Computed values

* Tl2Mn3O7 in P-1: PBE+U average volume per atom 15.1 Å³ per atom
* Cs2LiYF6 (cesium lithium yttrium fluoride) in Fm-3m: SevenNet-0 (machine-learned potential) average volume per atom 17.9 Å³ per atom
* ScRh3Co3P4 (scandium rhodium cobalt phosphide) in Pm: DFT (PBEsol) average volume per atom 12.4 Å³ per atom
* Pb3SnTe4 in P4/mmm, +2.4% biaxial strain in the (001) plane: AM05 average volume per atom 35.2 Å³ per atom
* ordered Mg0.5Zn0.5Te in P3m1: SCAN average volume per atom 30.8 Å³ per atom
* epsilon-titanium hydride, (001)-plane biaxial strain: +0.8%: DFT (r2SCAN) average volume per atom 7.2 Å³ per atom [measured: unstrained TiH2 (I4/mmm): volume = 7.25 Å³/atom (diffraction)]
* tin dioxide (SnO2) in C222_1: DFT (PBE) average volume per atom 23.4 Å³ per atom [measured: SnO2 (P42/mnm): volume = 11.92 Å³/atom (diffraction)]
* ZrTi4Nb3N8 (zirconium titanium niobium nitride) in R3m: PET-OMAD-S (machine-learned potential) average volume per atom 10.1 Å³ per atom
* SnPbSSe in Pmm2, (001)-plane biaxial strain: -2.25%: DFT (LDA) average volume per atom 24.8 Å³ per atom
* GeSiCSn in P3m1, at p = 2 GPa: rev-vdW-DF2 average volume per atom 17.9 Å³ per atom
* RuCoNiSi6 (ruthenium cobalt nickel silicide) in I4mm: SevenNet-l3i5 (machine-learned potential) average volume per atom 13.7 Å³ per atom
* intermetallic Ta6PtAl in P-4m2: PET-OMat-S (machine-learned potential) average volume per atom 17.5 Å³ per atom
* GeSi2 in P-3m1: DFT (PBE) average volume per atom 21.5 Å³ per atom
* WMoS4 in Pm, +1.5% biaxial strain in the (001) plane: MACE-MPA-0+D3(BJ) (machine-learned potential) average volume per atom 18.1 Å³ per atom
* intermetallic NiZn in R-3m: DFT (PBE) average volume per atom 12.2 Å³ per atom [measured: NiZn (Pm-3m): volume = 12.30 Å³/atom (diffraction)]
* In2GaAs3 (indium gallium arsenide) in P3m1: DFT (PBE) average volume per atom 27.7 Å³ per atom
* WSn3O8 in Pmmm, +1% biaxial strain in the (100) plane: DFT (PBEsol) average volume per atom 12.4 Å³ per atom
* CeVO4 in I41/amd, -0.8% biaxial strain in the (100) plane: SevenNet-l3i5 (machine-learned potential) average volume per atom 14.5 Å³ per atom [measured: unstrained CeVO4 (I41/amd): volume = 14.83 Å³/atom (diffraction)]
* ordered CoGe0.125Si0.875 in Pm: PET-OMat-S (machine-learned potential) average volume per atom 11.9 Å³ per atom
* ordered GeS0.5Se0.5 in Pm: rVV10 average volume per atom 23.7 Å³ per atom
* YSc4AlN6 (yttrium scandium aluminum nitride) in C2: DFT (PBE) average volume per atom 11.6 Å³ per atom
* intermetallic Nb2MoRu9 in P4/mmm, at p = 6 GPa: MACE-MPA-0 (machine-learned potential) average volume per atom 14.6 Å³ per atom
* Zr3SiO8 in Pmmm: DFT (PBEsol) average volume per atom 10.2 Å³ per atom
* rutile-type calcium chloride, at p = 6 GPa: DFT (r2SCAN) average volume per atom 25.2 Å³ per atom [measured: CaCl2 (Pnnm) at ambient pressure: volume = 28.09 Å³/atom (diffraction)]